Simulation summary

AM05 predicts that zinc-blende Sn0.5Ge0.5 has a volume of 29 Å3/atom.

GW (G0W0 from PBE) gives Al3N4Y [Cmmm, #65] (+3% biaxial strain in the (001) plane, other dimensions held) a calculated Eg^dir of 2.734 eV.

GLLB-SC gives HfSiO4 (hafnium silicate) [Cmmm, #65] a reciprocal of the direction-averaged inverse hole effective mass of 2.042 m_e.

rev-vdW-DF2 gives AlAsBN [P3m1, #156] a density of states within about 0.2 eV of the Fermi energy of 0.133 states/eV per atom.

WC predicts that AgCuS (silver copper sulfide) [Pnma, #62] has a calculated Eg^dir of 0.603 eV. As measured, AgCuS (room-temperature orthorhombic (beta), Cmc21) has a band gap of 0.9 eV (optical diffuse reflectance).

EAM (force field) gives Al5Cu4Ni3 [Cmm2, #35] a softest optical mode frequency at q = 0 (negative if unstable) of -40.55 1/cm.

rVV10 gives ordered W0.75Mo0.25Se2 [Imm2, #44] (+3% uniaxial strain along [001]) a longest W bond length in the first coordination shell of 2.599 angstrom and a mean ε_trans of -0.589 %.

rev-vdW-DF2 gives Ge4S2SeTe [Pm] a volume of 24 Å3/atom.